Simulation summary

CsCl-type ZnY, uniaxially strained by -1.5% along [001]; DFT-PBEsol; phonon-limited in-plane resistivity ρab at room temperature: 62.89 μΩ-cm; phonon resistivity ρph parallel to c at room temperature: 77.93 μΩ-cm; electron-phonon coupling strength λ: 0.860; electron mean free path at room temperature: 1.934 nm; vs experiment: unstrained ZnY (β' (ordered beta-brass type), Pm-3m): resistivity 30 μΩ cm (single crystal, 298 K, approximate value)
Ga₂Li₃ (space group R-3m, No. 166); DFT-PBEsol; phonon-limited in-plane resistivity ρab at room temperature: 10.51 μΩ-cm; phonon resistivity ρph parallel to c at room temperature: 14.64 μΩ-cm; electron-phonon coupling strength λ: 0.343; electron mean free path at room temperature: 13.37 nm
W, -1% equibiaxial strain in (001); DFT-r2SCAN; phonon-limited in-plane resistivity ρab at room temperature: 4.839 μΩ-cm; phonon resistivity ρph parallel to c at room temperature: 4.989 μΩ-cm; electron-phonon coupling strength λ: 0.260; electron mean free path at room temperature: 19.48 nm; vs experiment: unstrained W (Im-3m): resistivity 5.5 μΩ cm (293 K), electron–phonon coupling constant 0.26 (femtosecond pump-probe reflectivity); unstrained W (body-centered cubic, Im-3m): resistivity 5.5 μΩ cm
NbZrSi (space group P3m1, No. 156); DFT-PBEsol (remark: doubtful); phonon-limited in-plane resistivity ρab at room temperature: 20.19 μΩ-cm; phonon resistivity ρph parallel to c at room temperature: 39.57 μΩ-cm; electron-phonon coupling strength λ: 0.419; electron mean free path at room temperature: 5.398 nm
rock-salt NbC (space group Fm-3m), -0.75% uniaxial strain along [001]; DFT-PBEsol; phonon-limited in-plane resistivity ρab at room temperature: 18.13 μΩ-cm; phonon resistivity ρph parallel to c at room temperature: 16.38 μΩ-cm; electron-phonon coupling strength λ: 0.793; electron mean free path at room temperature: 4.191 nm; vs experiment: unstrained NbC (Fm-3m): resistivity 35 μΩ cm (298 K), resistivity 19 μΩ cm, electron–phonon coupling constant 0.72
hcp Zr; DFT-r2SCAN; phonon-limited in-plane resistivity ρab at room temperature: 44.47 μΩ-cm; phonon resistivity ρph parallel to c at room temperature: 37.92 μΩ-cm; electron-phonon coupling strength λ: 0.529; electron mean free path at room temperature: 3.930 nm; vs experiment: resistivity 42.4 μΩ cm (295 K), resistivity 40 μΩ cm (hexagonal, 273 K), electron–phonon coupling constant 0.41 (hcp, by McMillan's formula, Coulomb pseudopotential taken as 0.13)
MoRu (space group R-3m, No. 166), at the lattice parameters of RuNi; DFT-PBEsol; phonon-limited in-plane resistivity ρab at room temperature: 5.864 μΩ-cm; phonon resistivity ρph parallel to c at room temperature: 9.028 μΩ-cm; electron-phonon coupling strength λ: 0.746; electron mean free path at room temperature: 6.847 nm
Hf₂TaN₃ (space group P-6m2, No. 187); DFT-PBEsol; phonon-limited in-plane resistivity ρab at room temperature: 29.18 μΩ-cm; phonon resistivity ρph parallel to c at room temperature: 54.07 μΩ-cm; electron-phonon coupling strength λ: 0.598; electron mean free path at room temperature: 3.409 nm
kotulskite (PdTe) (space group P63/mmc), -3.6% uniaxial strain along [0001]; DFT-PBEsol; phonon-limited in-plane resistivity ρab at room temperature: 22.32 μΩ-cm; phonon resistivity ρph parallel to c at room temperature: 15.96 μΩ-cm; electron-phonon coupling strength λ: 0.669; electron mean free path at room temperature: 5.486 nm; vs experiment: unstrained PdTe (NiAs-type hexagonal, P63/mmc): resistivity 61.7 μΩ cm (single crystal, 300 K, four-probe resistivity); unstrained PdTe (P63/mmc): electron–phonon coupling constant 0.7 (polycrystal, by McMillan's formula, McMillan formula from Tc and a Debye temperature of 200 K)
IrO2 (space group P42/mnm); DFT-r2SCAN; phonon-limited in-plane resistivity ρab at room temperature: 7.431 μΩ-cm; phonon resistivity ρph parallel to c at room temperature: 12.46 μΩ-cm; electron-phonon coupling strength λ: 0.168; electron mean free path at room temperature: 15.41 nm; vs experiment: resistivity 28 μΩ cm (rutile, single crystal, in the basal plane, 300 K, resistivity), resistivity 49 μΩ cm (rutile, single crystal, along c, 300 K, resistivity)
NbZrCN (space group P3m1, No. 156); DFT-r2SCAN; phonon-limited in-plane resistivity ρab at room temperature: 31.69 μΩ-cm; phonon resistivity ρph parallel to c at room temperature: 16.47 μΩ-cm; electron-phonon coupling strength λ: 0.281; electron mean free path at room temperature: 12.84 nm
ZrGa3 (space group I4/mmm), on the lattice of TiGa3; DFT-PBEsol; phonon-limited in-plane resistivity ρab at room temperature: 9.737 μΩ-cm; phonon resistivity ρph parallel to c at room temperature: 9.974 μΩ-cm; electron-phonon coupling strength λ: 0.231; electron mean free path at room temperature: 15.57 nm